DFT results

formula; space group; functional; volume [Å³ per atom]; measured
tetragonal BaTiO3; P4mm; MACE-MPA-0 (machine-learned potential); 13; volume 12.81 Å³/atom (298 K, diffraction)